DFT results

* KRhF6 [R-3, no. 148], under biaxial strain of +2% in the (10-10) plane, other dimensions fixed: HSE06 (remark: doubtful: the cells may differ in a second way, such as a distortion that only some of them made, so their differences needn't come from the stated change) computed band gap 1.88 eV
* Sb3AsS3 [R-3m, no. 166]: SCAN+rVV10 computed band gap 0.00 eV
* P4SiSe8 [F-43m, no. 216], cell parameters taken from V4SiSe8: HSE06 computed band gap 0.73 eV
* BaAgAlF6 [P312], at 1.5 GPa: evGW0@r2SCAN computed band gap 7.16 eV
* CsZnCoH6 [P312, no. 149], pressure: 3 GPa: DD-RSH-CAM computed band gap 4.51 eV
* LaNi [Cmcm, no. 63], +1% equibiaxial strain in (001): HSE06 computed band gap 0.00 eV [lab value: unstrained LaNi (Cmcm): band gap = 0 eV (a metal, no gap)]
* Ba3Sr3Ir3Al2Ga [Cm, no. 8], uniaxial [010] strain of -1.6%: r2SCAN computed band gap 0.00 eV
* PdPt3Si4 [P-1, no. 2], uniaxial [100] strain of -4.5%: HSE06 computed band gap 0.00 eV
* Ni6Ga2Cd [C2/m, no. 12]: HSE06 computed band gap 0.00 eV
* SrLaInO4 [I4mm, no. 107]: evGW0@r2SCAN computed band gap 4.66 eV
* B4NP2As [Pmm2, no. 25], pressure: 2 GPa: vdW-DF3-opt2 computed band gap 0.00 eV
* LaIrPdSb2 [P4/nmm, no. 129], uniaxial [001] strain of -4.5%: vdW-DF-C09 computed band gap 0.00 eV
* ZrPt6Cu [P4/mmm, no. 123], pressure: 4 GPa: optPBE-vdW computed band gap 0.00 eV
* alpha-perfluoromethane [C2/c, no. 15], pressure: 4 GPa: r2SCAN+D3(BJ) (remark: doubtful: two programs disagree under rVV10) computed band gap 11.11 eV
* Zr2FeIn3 [P63/mmc, no. 194]: HSE06 (remark: not the ground state) computed band gap 0.00 eV
* CsBe4As3 [P4/mmm], +3% uniaxial strain along [001]: HSE06 computed band gap 1.05 eV
* MnPt2Sb [I4/mmm, no. 139], cell parameters taken from MnRh2Sb: HSE06 computed band gap 0.00 eV
* CdSiF6 [R-3, no. 148]: WC computed band gap 4.83 eV
* In2ScAl5N8 [Cm]: GW (G₀W₀@r2SCAN) computed band gap 3.29 eV
* LaNiO6Br [P312]: HSE06 (remark: not the ground state; doubtful: two programs disagree under PBEsol) computed band gap 3.01 eV
* C5H7Cl2N5 [Pnma, no. 62]: sX-LDA computed band gap 3.64 eV
* BaPbSn2O6 [Amm2, no. 38], +1% equibiaxial strain in (001): AM05 computed band gap 1.17 eV
* C5H5BrClN [Pca21], at 1.5 GPa: HSE06+D3(BJ) computed band gap 4.00 eV
* LiCu2TaSeS3 [Ima2, no. 46]: sX-LDA computed band gap 2.48 eV
* CsKVF2Br4 [I-4m2, no. 119], cell parameters taken from CsRbVF2Br4: PBEsol computed band gap 0.48 eV
* SrWO4 [I41/amd]: GW (G₀W₀@r2SCAN) computed band gap 7.30 eV
* Sn4Se3Te, sheet, on the lattice of Ge4Se3Te: GW (G₀W₀@r2SCAN) (remark: doubtful: the cells may differ in a second way, such as a distortion that only some of them made, so their differences needn't come from the stated change) computed band gap 0.68 eV
* Sr2NiPdSe4 [C2/m, no. 12]: evGW@r2SCAN computed band gap 0.62 eV
* MnAu5 [Pmmn, no. 59]: BEEF-vdW computed band gap 0.00 eV
* rutile tin(IV) oxide [P42/mnm, no. 136]: HSE03 computed band gap 2.42 eV [lab value: band gap = 3.6 eV (bulk)]
* Ga2Al5P4As3 [R3m]: MGGAC computed band gap 1.97 eV
* KAuPSe3 [C2/m, no. 12], uniaxial [100] strain of +1.2%: HSE06 computed band gap 2.04 eV [lab value: unstrained KAuPSe3 (C2/m): band gap = 1.93 eV (powder, 295 K, diffuse reflectance absorption edge)]